First-principles data

Compound & Symmetry & Case & Functional & Result & measured \\
\hline
TlAsF$_6$ & No. 148 & (11$\bar{2}$0) plane strained biaxially by +1.5% & DFT-PBEsol & computed smallest direct gap 4.939 eV & - \\
Cs$_2$Rb$_2$BeAsP & No. 160 & (0001)-plane biaxial strain: +2.25%, cell clamped out of plane & DD-r²SCANH & computed smallest direct gap 2.199 eV & - \\
SnCd$_2$Zn$_2$Te$_5$ & No. 160 & - & DFT-HSE06 & computed smallest direct gap 1.433 eV & - \\
SnGe$_2$SiSe$_8$ & No. 81 & - & DFT-HSE06 & computed smallest direct gap 2.692 eV; hole mass (harmonic mean over directions) 0.548 m_e & - \\
LiBaScAs2 & I-4m2 & - & DFT-HSE06 & computed smallest direct gap 1.557 eV; hole mass (harmonic mean over directions) 0.555 m_e & - \\
ordered GaP$_{0.8}$As$_{0.2}$ & No. 82 & - & DFT-HSE06 & computed smallest direct gap 2.513 eV & GaP0.8As0.2 (alloy, F-43m): smallest direct gap = 2.44 eV (polycrystal, 1e+17 carriers per cm³, 300 K, electroreflectance) \\
InGa$_5$P$_6$ & No. 146 & - & MN12-SX & computed smallest direct gap 1.946 eV & - \\
Rb4Na2AsP & P-6m2 & on the lattice of K4Na2AsP & M08-HX & computed smallest direct gap 2.451 eV & - \\
SrSbBiO$_6$ & No. 149 & +3% axial strain along [11$\bar{2}$0] at fixed cross-section & DFT-r2SCAN & computed smallest direct gap 2.220 eV & - \\
AlBN$_2$ & No. 31 & - & M06-2X & computed smallest direct gap 8.915 eV & - \\
MgSiN$_2$ & No. 122 & at the lattice parameters of CdSiN$_2$ & r²SCAN50 & computed smallest direct gap 7.731 eV & MgSiN2 (Pna21): smallest direct gap = 6.35 eV (film, optical transmittance) \\
ordered Ba$_{0.8}$Ca$_{0.2}$Te & No. 139 & (110) plane strained biaxially by +2.4% & PBEsol+D3(BJ) & computed smallest direct gap 1.507 eV & - \\
MgCd3S3Se & P3m1 & at 4 GPa & HSE03 & computed smallest direct gap 1.938 eV & - \\
AlBP$_2$ & No. 115 & under uniaxial strain of -1% in the [110] direction & DFT-HSE06 & computed smallest direct gap 1.521 eV & - \\
CsPbBr$_3$ & No. 63 & (010)-plane biaxial strain: +3.6%, cell clamped out of plane & GLLB-SC & computed smallest direct gap 4.851 eV & - \\
ordered Mg$_{0.6}$Zn$_{0.4}$O & No. 166 & (0001) plane strained biaxially by +0.8% & DFT-r2SCAN & computed smallest direct gap 3.576 eV & - \\